Calculated properties

* HgGa4Bi4Te [R3m, no. 160]: r²SCAN (remark: without LO-TO splitting) top optical phonon 196 cm-1
* Be2Si2BiSb3 [C2, no. 5]: PBEsol volume 24.8 Å³/atom
* Mg6Ti2NbPb3 [C2/m]: r2SCAN+SOC volume 20.4 Å³/atom
* InGaAlAs3 [P3m1]: N12 (remark: doubtful: the gap is so narrow that the bands may be inverted) mean electron mass 0.03 m_e
* CsLiTe [P4/nmm, no. 129]: PBEsol volume 33.8 Å³/atom
* Li2CdSnS4 [I-42m, no. 121], ε_biax = -3% in the (001) plane: MACE-MPA-0+D3(BJ) (machine-learned potential) volume 21.6 Å³/atom; vs lab value: unstrained Li2CdSnS4 (Pmn21): volume = 22.48 Å³/atom (296 K, diffraction)
* KAgO [P4/nmm, no. 129]: mBJ theoretical smallest direct gap 1.363 eV
* WMo2Se2Te4 [P-6m2, no. 187], ε_biax = -3% in the (0001) plane: DD-PBE0 theoretical smallest direct gap 1.224 eV
* K2Ba2GaBO6 [Cm]: SevenNet-0 (machine-learned potential) volume 17.8 Å³/atom
* Sc2InGa2N5 [C2/m, no. 12]: r²SCAN density 6.317 g/cm³, mean distance to the nearest neighbour 2.155 Å, lattice constant a 10.29 Å, lattice constant b 3.152 Å, lattice constant c 7.690 Å, β of the conventional cell 119.2 °
* Mg2CdZn3O6 [P3m1, no. 156], ε_biax = +1.6% in the (10-10) plane: PBEsol energy relative to the unstrained cell 4.502 meV/atom, mean in-plane stress, positive in tension 4.340 GPa
* Ta2Mn3Si [R-3m, no. 166]: PBEsol elastic constant C13 154.8 GPa, elastic constant C33 456.0 GPa, elastic constant C44 124.7 GPa, largest spin moment on one atom 1.013 μB, Poisson's ratio (Hill average) 0.292, longitudinal speed of sound in a polycrystal 5.915 km/s